DFT results

## HfTiIn in P4/nmm, no. 129
rMS-RPBEl results
formation energy: -0.01 eV per atom

## Cd₃Be₂SSe₄ in R3m, no. 160
r²SCAN results
formation energy: -0.74 eV per atom

## HfAlC₂ in P4/mmm, no. 123
LDA results
formation energy: -0.07 eV per atom

## Ca₃Nb₂O₈ in R3̄m, no. 166
GGA-PBEsol results
formation energy: -2.91 eV per atom

## Mg₄LaAl₃ in P4/mmm, no. 123
LDA results
formation energy: -0.11 eV per atom

## Cu₂ZnGeSe₂Te₂ in Fmm2, no. 42
GGA-PBEsol results
formation energy: -0.22 eV per atom

## La2Ag3Zn in Cm
HSE results
formation energy: -0.32 eV per atom

## BeCd₂ZnSe₄ in R3m, no. 160
r²SCAN results
formation energy: -0.74 eV per atom

## SrMgZn2Ge2 in P-3m1
GGA-PBEsol results
formation energy: -0.35 eV per atom

## HfRhPdCu in Pmmm, no. 47
LDA results
remark: doubtful: it includes the strain energy of another functional's geometry
formation energy: -0.74 eV per atom

## CGe5Si2 in Pmm2
r²SCAN results
formation energy: 0.25 eV per atom

## Fe₂TaGe in Fm3̄m, no. 225
mBEEF results
formation energy: -0.22 eV per atom

## V3Mo5 in P4/mmm
LDA results
remark: doubtful: it includes the strain energy of another functional's geometry
formation energy: -0.11 eV per atom

## Tl₂MnSnS₄ in I4̄2m, no. 121
GGA-PBEsol results
formation energy: -0.41 eV per atom

## MgO in R3m, no. 160
LDA results
remark: doubtful: it includes the strain energy of another functional's geometry
formation energy: -2.98 eV per atom
measured: MgO (NaCl type, Fm-3m): formation enthalpy -601.7 kJ/mol (298 K)

## Ag₂Ga₂Se₃Te in C2, no. 5
r²SCAN results
formation energy: -0.48 eV per atom

## InGa₂AlSb₄ in Pmm2, no. 25
PBEsol+D3(BJ) results
remark: doubtful: it includes the strain energy of another functional's geometry
formation energy: -0.03 eV per atom

## YZrP₂ in P4/mmm, no. 123
GGA-PBEsol results
formation energy: -1.53 eV per atom

## Zr₂PtSe₃STe₂ in Cm, no. 8
rVV10 results
formation energy: -0.85 eV per atom

## AgZn₂AlO₄ in I4̄2m, no. 121
GGA-PBEsol results
formation energy: -1.63 eV per atom

## V₄ZnGeC₂ in P6̄m2, no. 187
r²SCAN results
formation energy: -0.50 eV per atom

## Ba₂Cu₂In in Immm, no. 71
r²SCAN results
formation energy: -0.16 eV per atom

## SrLaAg2As2 in P-3m1
PET-OMat-S (machine-learned potential) results
formation energy: -0.79 eV per atom

## La₂NBi in P4/nmm, no. 129
LDA results
formation energy: -1.41 eV per atom

## AgBS₂ in C2/m, no. 12
r²SCAN results
formation energy: -0.24 eV per atom

## Ta₂Nb₄AsP₅ in Cm, no. 8
GGA-PBEsol results
formation energy: -1.02 eV per atom

## Ga₂Al₄P₅As in P3m1, no. 156
r²SCAN results
formation energy: -0.65 eV per atom

## RbScSe₂ in R3̄m, no. 166
SevenNet-l3i5 (machine-learned potential) results
formation energy: -1.60 eV per atom

## CaZrP2O8 in P-3m1
GGA-PBEsol results
formation energy: -2.86 eV per atom

## Fe₂NiTe₃ in R3̄c, no. 167
SevenNet-0 (machine-learned potential) results
formation energy: -0.09 eV per atom

## PdSn₂ in Fm3̄m, no. 225
HSE results
formation energy: -0.45 eV per atom
measured: PdSn2 (I41/acd): formation enthalpy -150 kJ/mol (at 300 K, by direct drop calorimetry)

## Ag₂CdTiSe₂Te₂ in Fmm2, no. 42
GGA-PBEsol results
formation energy: -0.36 eV per atom